With r²SCAN+rVV10, we obtain for Rh2CoAl3 (space group P4/mmm) a volume of 12.5 Å³ per atom.
Calculations on V4C3 (space group C2/m) with r²SCAN yield a volume of 9.9 Å³ per atom.
With PET-OMat-S (machine-learned potential), we obtain for β-silver cadmium iodide (space group I-42m) a volume of 40.5 Å³ per atom.
Calculations on selenium (space group P3_121) with PET-OMAD-S+D3(BJ) (machine-learned potential) (remark: doubtful: it relaxed to a cell whose proportions differ from the given one's by over 8%) yield a volume of 22.4 Å³ per atom. As measured, it has a volume of 26.10 Å³/atom (diffraction).
With r²SCAN, we obtain for NaBaSF (space group P4/nmm) (+2.4% uniaxial strain along [001]) a volume of 22.8 Å³ per atom.
Calculations on tetragonal cesium strontium chloride with BEEF-vdW yield a volume of 37.7 Å³ per atom.
With vdW-DF-cx, we obtain for MgTaRh2 (space group I4/mmm) a volume of 15.2 Å³ per atom.
With GGA-PBEsol, we obtain for CsAuHgTe2 (space group Cmme) a volume of 35.9 Å³ per atom.